DFT results

* monoclinic Au2InSn [No. 6]: r²SCAN n(Au 5d) per atom summed over filled states 9.6, gold 5d band centre (filled states only, Fermi level at zero) -5.03 eV, n(In 5s) per atom summed over filled states 1.4, indium 5s band centre (filled states only, Fermi level at zero) -5.20 eV, n(In 5p) per atom summed over filled states 2.0, indium 5p band centre (filled states only, Fermi level at zero) -3.92 eV
* Tl3SbS3 [R3m]: r2SCAN+rVV10 hole effective mass mh* in the (001) plane 1.1 m₀, hole effective mass along [001] 0.44 m₀; vs experimental value: hole mass = 0.196 m_e (light holes, 10 K, from exciton line shapes in wavelength-modulated reflection)
* tetragonal ThSb2 [No. 129]: r2SCAN+rVV10 second-order elastic constant C11 133 GPa, second-order elastic constant C12 71.5 GPa, second-order elastic constant C13 50.6 GPa, second-order elastic constant C33 116 GPa, second-order elastic constant C44 22.8 GPa, second-order elastic constant C66 73.0 GPa
* tetragonal BaAg2Zn4 [No. 139]: r²SCAN compression modulus 63 GPa